DFT results

Crystal, Space group, Case, experiment, Theory, Remark, Result
alpha-cristobalite silicon(IV) oxide, "P41212, no. 92", "+3.6% biaxial strain in the (001) plane, other dimensions held", "unstrained SiO2 (P42/mnm): optical gap = 8.75 eV (single crystal, 290 K, optical absorption threshold)", HSEsol, -, calculated Eg^dir 7.195 eV
Co2IrPd2Si5, P4mm, at 6 GPa, -, r2SCAN meta-GGA, -, atomic volume 12 Å3/atom
MgCdZnO3, "P3m1, no. 156", +0.75% uniaxial strain along [1-100], -, DFT (PBE), -, elastic strain energy 0.280 meV per atom; applied uniaxial stress (σ > 0 for tension) 1.116 GPa
Cu (copper), -, +0.8% biaxial strain in the (001) plane, -, r2SCAN meta-GGA, -, electronic DOS in a window of about ±0.2 eV centered on the Fermi energy 0.292 states/eV per atom; average band velocity magnitude at EF 11.38 10⁵ m/s
NaPd3, I4/mmm, "+3% biaxial strain in the (001) plane, other dimensions held", -, DFT (PBE), -, electronic DOS in a window of about ±0.2 eV centered on the Fermi energy 1.248 states/eV per atom; average band velocity magnitude at EF 1.934 10⁵ m/s
In4NAs3, Cmmm, -, -, SevenNet-l3i5 (machine-learned potential), -, formation enthalpy 0.1 eV/atom
Mg6As2BiSb, "C2, no. 5", -, -, DFT (PBE), -, calculated energy gap 0.5 eV
B20 MnSi, P213, -, volume = 11.82 Å³/atom (diffraction), MACE-MPA-0 (machine-learned potential), -, atomic volume 12 Å3/atom
GaNbCS, "R3m, no. 160", -, -, PET-OMat-S (machine-learned potential), -, elastic modulus C44 29.87 GPa; Poisson's ratio (Voigt–Reuss–Hill average) 0.249; longitudinal sound velocity vl (polycrystalline) 5.390 km/s; transverse elastic wave velocity in the polycrystal 3.115 km/s; Debye temperature derived from elastic moduli 425.7 K
C15 CaAl2, Fd-3m, -, volume = 21.49 Å³/atom (diffraction), MACE-MPA-0 (machine-learned potential), -, atomic volume 21 Å3/atom
HfTi2Se6, -, sheet, -, HSEsol, "doubtful: the step to a band edge, which was taken from another method's bands, may not hold here", calculated energy gap 0.2 eV
BiSb2Te3, P3m1, -, -, HSE06 hybrid DFT, doubtful: the gap is so narrow that the bands may be crossed or inverted, calculated Eg^dir 0.147 eV
CSi3, Pm, -, -, SevenNet-l3i5 (machine-learned potential), without LO-TO splitting, highest optical phonon frequency at Γ 977 cm-1
Li4TaCo3O8, "R-3m, no. 166", -3% uniaxial strain along [0001], -, DFT (PBEsol), -, unit cell dimension a 5.859 Å; c-axis length 14.23 Å; density ρ 6.044 g/cm3; mean nearest-neighbour distance 2.017 Å; shortest Li–neighbor distance in the first coordination shell 2.049 Å; distance from lithium to the furthest atom in its first coordination sphere 2.142 Å
TiLuSc2O6, "R32, no. 155", -, -, DFT (PBE), -, net magnetization 0.1 μB per atom
Pr2NiTiO6, Fm-3m, at 8 GPa, -, RPBE+U, -, D(EF) 2.000 states/eV per atom; spin polarisation in the vicinity of the Fermi level 100 %; maximum local spin moment 2.064 μB